DFT results

Calculations on Hf substituting for Zr in ZrRuP (zirconium ruthenium phosphide) (space group Pnma) (25% Hf-doped) with DFT-PBEsol yield a D(E) averaged from about 0.4 eV below to about 0.4 eV above EF of 0.540 states/eV per atom.

With DFT-PBEsol, we obtain for Ag2As2S3Te3 (space group Cm) a D(E) averaged from about 0.4 eV below to about 0.4 eV above EF of 0.305 states/eV per atom.

With LAK, we obtain for Al substituting for Ni (site 2 of 5) in Fe3CoNi8 (space group Pmmm) (12.5% Al-doped) a D(E) averaged from about 0.4 eV below to about 0.4 eV above EF of 0.523 states/eV per atom, a spin polarization near the Fermi level of -52.32 % and a maximum local spin moment of 3.192 Bohr magnetons.

Calculations on Fe3Co5 (space group Pmm2) with DFT-PBE yield a D(E) averaged from about 0.4 eV below to about 0.4 eV above EF of 0.902 states/eV per atom, a spin polarization near the Fermi level of -64.62 % and a maximum local spin moment of 2.721 Bohr magnetons.

Calculations on Ta substituting for Zr in ZrCoNiSi2 (space group I-4m2) (on 1 of 5 sublattice sites) with DFT-PBE yield a D(E) averaged from about 0.4 eV below to about 0.4 eV above EF of 0.653 states/eV per atom, a spin polarization near the Fermi level of 2.53 % and a maximum local spin moment of 0.303 Bohr magnetons.

With DFT (r2SCAN), we obtain for Ga substituting for Al (site 1 of 3) in HfAl3 (hafnium trialuminide) (space group C2/m) (on 1 of 24 sublattice sites) a D(E) averaged from about 0.4 eV below to about 0.4 eV above EF of 0.247 states/eV per atom.

With LAK, we obtain for a neutral Te vacancy (next to 1 Mo and 2 Re) in MoReS2Te2 (space group Imm2) (24-atom cell) a D(E) averaged from about 0.4 eV below to about 0.4 eV above EF of 0.350 states/eV per atom.

Calculations on Al substituting for Si in HfVSi (space group P4/nmm) (on 1 of 8 sublattice sites) with DFT (r2SCAN) yield a D(E) averaged from about 0.4 eV below to about 0.4 eV above EF of 0.490 states/eV per atom.

Calculations on the neutral Ta vacancy in ordered Ta0.5Nb0.5N (space group Pmm2) (32 atoms per supercell) with DFT-PBE yield a D(E) averaged from about 0.4 eV below to about 0.4 eV above EF of 0.238 states/eV per atom.

With BLYP, we obtain for ZrP2 (zirconium diphosphide) (space group Pnma) a D(E) averaged from about 0.4 eV below to about 0.4 eV above EF of 0.179 states/eV per atom.

Calculations on Mo substituting for Ti in hexagonal titanium diboride (on 1 of 8 sublattice sites) with DFT-PBEsol yield a D(E) averaged from about 0.4 eV below to about 0.4 eV above EF of 0.209 states/eV per atom.

Calculations on Zr3Ti2Si3 (space group P63/mcm) with DFT-PBEsol yield a D(E) averaged from about 0.4 eV below to about 0.4 eV above EF of 0.585 states/eV per atom.

Calculations on Ti substituting for Nb in SbNbS4 (space group P-6m2) (on 1 of 4 sublattice sites) with DFT-PBE yield a D(E) averaged from about 0.4 eV below to about 0.4 eV above EF of 0.539 states/eV per atom, a spin polarization near the Fermi level of 0.66 %, a net spin magnetization integrated over the cell of 1.565 Bohr magnetons and a maximum local spin moment of 0.467 Bohr magnetons.

With rSCAN, we obtain for neutral antisite Sn on the Pd sublattice (next to 3 Ag, 3 Pd and 5 Sn) in Pd2AgSn2 (space group P3m1) (30 atoms per supercell) a D(E) averaged from about 0.4 eV below to about 0.4 eV above EF of 0.302 states/eV per atom.

Calculations on Te substituting for S (next to 3 Nb) in NbSnS4 (space group P-3m1) (on 1 of 16 sublattice sites) with DFT (LDA) yield a D(E) averaged from about 0.4 eV below to about 0.4 eV above EF of 0.314 states/eV per atom.

Calculations on TiPtS2Se2 (space group P-3m1) with DFT-PBE yield a D(E) averaged from about 0.4 eV below to about 0.4 eV above EF of 0.402 states/eV per atom.

Calculations on G-phase V6Ni16Si7 with DFT-PBE yield a D(E) averaged from about 0.4 eV below to about 0.4 eV above EF of 0.932 states/eV per atom, a spin polarization near the Fermi level of 20.00 % and a maximum local spin moment of 0.870 Bohr magnetons.

As measured, Al (Fm-3m) has a plasma energy of 12.3 eV (Drude fit to optical data) and a product of resistivity and mean free path of 7.6 10⁻¹⁶ Ω m² (single crystal, by Fuchs' model, residual resistivity against thickness). Calculations on alpha-aluminum with DFT-PBE yield a D(E) averaged from about 0.4 eV below to about 0.4 eV above EF of 0.423 states/eV per atom, an orientationally averaged unscreened plasma frequency of 12.48 eV and a (ρλ)_avg over directions of 4.998 10⁻¹⁶ Ω m².

With DFT (r2SCAN), we obtain for Al substituting for Si (site 3 of 6) in WSi3C4 (space group P3m1) (5.56% Al-doped) a D(E) averaged from about 0.4 eV below to about 0.4 eV above EF of 0.223 states/eV per atom.

Calculations on a neutral Al-on-In antisite in Sc3InAl2Sb6 (space group P4mm) (48-atom cell) with DFT (r2SCAN) yield a D(E) averaged from about 0.4 eV below to about 0.4 eV above EF of 0.382 states/eV per atom.

With DFT-PBEsol, we obtain for the neutral Nb vacancy in ZrNbN2 (space group P-6m2) (36 atoms per supercell) a D(E) averaged from about 0.4 eV below to about 0.4 eV above EF of 0.363 states/eV per atom.

Calculations on ZrTi3B8 (space group P6/mmm) with DFT (r2SCAN) yield a D(E) averaged from about 0.4 eV below to about 0.4 eV above EF of 0.118 states/eV per atom.

Calculations on Pb substituting for In in Ag6InSn (space group P4/mmm) (on 1 of 4 sublattice sites) with MS2 (remark: doubtful: the k-mesh, or the interpolation on it, may be too coarse) yield a D(E) averaged from about 0.4 eV below to about 0.4 eV above EF of 0.255 states/eV per atom.

With DFT-PBE, we obtain for Te substituting for Bi in Ga2SbBi (space group R3m) (14.3% Te-doped) a D(E) averaged from about 0.4 eV below to about 0.4 eV above EF of 0.131 states/eV per atom.